First-principles data

Calculations on CdF6MnSr (P42nm, #102) with r2SCAN+U yield an atomic volume of 15.8 Å3/atom.
Calculations on C5H4BrCl2CuN (C2/c, #15) with r2SCAN+rVV10 yield an atomic volume of 14.7 Å3/atom.
With r2SCAN, we obtain for Cu3F5O (P1, #1) an atomic volume of 10.9 Å3/atom.
Calculations on BiMnS2Cl (Pnma) with r2SCAN yield an atomic volume of 22.6 Å3/atom. When it is measured, the volume is 22.68 Å³/atom (diffraction).